Calculated properties

Calculations on tetragonal PdSrGe3 in #107 with LDA yield a volume of 20 Å^3/atom.

With HSE06, we obtain for tetragonal ZnMgO2 in #115 (biaxially strained by -1% in the (001) plane) a theoretical Eg (direct) of 3.433 eV. In experiments on ZnMgO2 (alloy, P63mc), the band gap is 4.5 eV (film).

Calculations on cubic Al8PtNi3 in #221 with r2SCAN yield a volume of 16 Å^3/atom.

Calculations on rhombohedral LiRb4H5 in #166 with PET-MAD-S 1.6+D3(BJ) (machine-learned potential) yield a heat of formation of -0.2 eV/atom.

With PBEsol, we obtain for Zn2SnTe2Se2 in P2 a shear sound speed (polycrystalline) of 1.879 km/s and a Debye temperature derived from elastic moduli of 205.5 K.

Calculations on tetragonal Al4AgSi in #141 with LAK (remark: doubtful: it includes the strain energy of another functional's geometry) yield a heat of formation of 0.2 eV/atom.

With HSE06+BSE, we obtain for cubic CuBC4N4 in #215 a binding energy Eb of the lowest-energy direct exciton of 1.580 eV, an optical gap (lowest bright exciton) of 3.434 eV and a n_BSE(589 nm) of 1.954.

Calculations on Hf3NbC4 in Pmmm with optB88-vdW yield a volume of 12 Å^3/atom.

Calculations on hexagonal Ti5CN4 in #187 with PBEsol yield a DOS near EF (about ±0.2 eV) of 0.850 states/eV per atom, a spin polarisation in the vicinity of the Fermi level of 1.70 % and a largest on-site spin moment of 0.170 μB.

Calculations on tetragonal Mg2CdS3 in #119 with PBEsol yield an elastic stiffness coefficient c33 of 69.39 GPa, an elastic stiffness coefficient c44 of 26.83 GPa, a Poisson's ratio νH in the Hill approximation of 0.364, a polycrystalline longitudinal elastic wave velocity vl of 5.209 km/s, a shear sound speed (polycrystalline) of 2.410 km/s and a Debye temperature derived from elastic moduli of 283.2 K.

Calculations on monoclinic K3Fr2Cl5 in #12 with PBEsol yield a static relative permittivity of 6.

With r2SCAN, we obtain for tetragonal Ca3BaS4 in #123 (remark: doubtful) a hole eff. mass (directional harmonic avg.) of 0.536 m_0.

With r²SCAN+D3(BJ)-ATM, we obtain for tetragonal AlSr3O4F in #140 a static relative permittivity of 16.

Calculations on cubic InCuPdHf in #216 (biaxially strained by +1.5% in the (110) plane) with r²SCAN+D3(BJ)-ATM+SOC yield a theoretical band-gap energy of 0.0 eV.

With TASK, we obtain for rhombohedral PbIn2MgCl6 in #146 (remark: doubtful) a hole eff. mass (directional harmonic avg.) of 5.791 m_0.

Calculations on Mg2TiZn6 in P6/mmm with PBEsol yield a heat of formation of -0.1 eV/atom.